Computed values

Calculations on FePd7 (space group I4/mmm) with r2SCAN yield a calculated band gap of 0.0 eV. Calculations on Bi2SbGaS6 (space group R3m) (at 6 GPa) with TPSSh yield a calculated band gap of 0.5 eV. With HSE06+D3(BJ), we obtain for InScTe3 (space group Cmc21, #36) a calculated band gap of 1.2 eV. With HSE06, we obtain for PtBaTeS6 (space group P312, #149) a calculated band gap of 1.4 eV. Calculations on ScKSSe (space group R3m, #160) with HSE06 yield a calculated band gap of 2.4 eV. With HSE06+D3(BJ), we obtain for C8H21NO4Se (space group P-1, #2) a calculated band gap of 5.9 eV. With rVV10, we obtain for C5H13N3O3 (space group P-1) (+1% biaxial strain in the (001) plane) (remark: doubtful: the cell isn't fully relaxed) a calculated band gap of 3.5 eV. Calculations on Ti7HfO16 (space group P1, #1) (uniaxially strained by -2% along [001]) with HSE06 yield a calculated band gap of 3.9 eV. With rev-vdW-DF2, we obtain for TaZr3Se8 (space group P2/m, #10) a calculated band gap of 0.0 eV. With TASK, we obtain for MoCl6 (space group P-31m, #162) (at 0.5 GPa) a calculated band gap of 1.4 eV. With HSE06+D3, we obtain for SiH4 (space group I-43m) (-2.4% biaxial strain in the (111) plane) a calculated band gap of 8.1 eV. Calculations on Al3AgBa (space group I4mm, #107) with PBEsol yield a calculated band gap of 0.0 eV. Calculations on dry ice (carbon dioxide) (at 1 GPa) with HSEsol yield a calculated band gap of 8.6 eV. With r2SCAN, we obtain for Cd3PbS4 (space group Cc, #9) a calculated band gap of 1.5 eV. Calculations on lithium metagermanate (space group Cc, #9) with r2SCAN0 yield a calculated band gap of 6.5 eV. Experiment gives Li2GeO3 (Cmc21) an optical gap of 6.0 eV. With mBJ, we obtain for InAlMgSiO6 (space group R3, #146) a calculated band gap of 5.6 eV.